Simulation summary

| Formula | Space group | Case | Method | Remark | Result | measured |
|---|---|---|---|---|---|---|
| CrMoPt8 | P4/m | - | AM05 | - | average volume per atom 14.6 A^3/atom | - |
| trigonal SnInPSe | P3m1 | in the SnInAsSe lattice | TASK | - | theoretical Eg (direct) 0.522 eV | - |
| fluorite-type AuIn2 | - | [110] axis strained uniaxially by -0.75% | CHGNet 0.3.0 (machine-learned potential) | - | E(ε) − E(0) 0.041 meV per atom; axial stress under uniaxial loading (tensile positive) -0.069 GPa | - |
| monoclinic Hf2SnPtSe8 | P2/m | - | HSE06+D3(BJ) | - | average volume per atom 23.3 A^3/atom | - |
| rhombohedral YScP2 | R-3m | - | SCAN+rVV10 | - | near-Fermi-level density of states (DOS, window half-width ≈ 0.2 eV) 0.098 states/eV per atom | - |
| cubic SrLu2Se4 | Fd-3m | - | DFT-PBEsol | - | Poisson's ratio (Voigt–Reuss–Hill average) 0.444 | - |
| triclinic Cd2Mg3ZnS2Se4 | P1 | - | PET-MAD-S 1.6+D3(BJ) (machine-learned potential) | - | bulk modulus B 56 GPa | - |
| tetragonal MnFe2ZnN | P4/mmm | +2% (110) biaxial strain | rMS-RPBEl | - | net spin moment 1.58 Bohr magnetons per atom | - |
| TiSiC2 | Pmn21 | - | optB88-vdW | - | theoretical energy band gap 1.08 eV | - |
| Ca2BN2I | R-3m | - | PET-OMAD-S (machine-learned potential) | - | formation energy per atom -1.39 eV per atom | - |
| tetragonal RbK2TeH | P4/mmm | - | DFT-PBEsol | - | CBM effective mass 0.44 mₑ | - |
| monoclinic BiSb3S6 | Pm | - | DFT (LDA) | - | average volume per atom 23.3 A^3/atom | - |
| rhombohedral GeIn2Te4 | R-3m | - | DFT (LDA) | without LO-TO splitting | ω_max(Γ) 161 cm^-1 | - |
| trigonal RbLiZrF6 | P312 | - | optB88-vdW | - | theoretical Eg (direct) 7.204 eV | - |
| mohite (dicopper tin trisulfide) | - | - | DFT-PBEsol | - | smallest first-neighbour distance of sulfur 2.263 angstrom; longest S–neighbour distance in the first coordination sphere 2.519 angstrom | - |
| Pd6HfSn | Fm-3m | - | DFT-PBEsol | - | average volume per atom 15.5 A^3/atom | - |
| tetragonal strontium molybdate | - | - | DFT-PBEsol | - | static k value 10.0 | static permittivity 9.49 (ceramic, microwave frequency) |
| NaAlSnTe4 | I-4 | - | PET-OMat-S (machine-learned potential) | - | elastic modulus C44 12.08 GPa; highest phonon frequency at q = 0 for the cell used in the calculation 314.6 cm^-1; Poisson's ratio (Voigt–Reuss–Hill average) 0.283; polycrystalline longitudinal elastic wave velocity vl 2.406 km/s; transverse sound velocity vt of the polycrystalline aggregate 1.324 km/s; Debye temperature (elastic) 129.7 K | - |
| tetragonal germanium arsenide | - | - | DFT (LDA) | without LO-TO splitting | ω_max(Γ) 228 cm^-1 | GeAs (C2/m): highest zone-centre phonon 308 cm⁻¹ (single crystal, polarized Raman) |
| tetragonal BeCu2GeSe4 | I-42m | - | DFT-r2SCAN | - | D_calc 5.363 g/cm³; ⟨dNN⟩ 2.319 angstrom; lattice constant a 5.382 angstrom; cell parameter along the c axis 11.22 angstrom; mean interatomic distance between selenium and its 4 nearest neighbouring atoms 2.365 angstrom | - |
| TiPdS2 | P-6m2 | - | RPA@r2SCAN | doubtful: it includes the strain energy of another functional's geometry | formation energy per atom -1.00 eV per atom | - |
| tetragonal germanium disulfide | I-42d | -1.2% (110) biaxial strain | DFT-r2SCAN | - | average volume per atom 23.9 A^3/atom | unstrained GeS2 (I-42d): volume 22.88 Å³/atom (diffraction) |
| tetragonal La2CuGaAl6 | P4mm | - | LAK | - | average volume per atom 20.6 A^3/atom | - |
| trigonal Si2GeSn | P3m1 | -2% (10-10) biaxial strain | DFT-PBEsol | - | near-Fermi-level density of states (DOS, window half-width ≈ 0.2 eV) 0.148 states/eV per atom; ħω_p (directional average) 1.634 eV; direction-averaged ρλ 75.06 10⁻¹⁶ Ω m²; E(ε) − E(0) 8.492 meV per atom; direction-averaged in-plane stress σip (positive for tension) -2.959 GPa | - |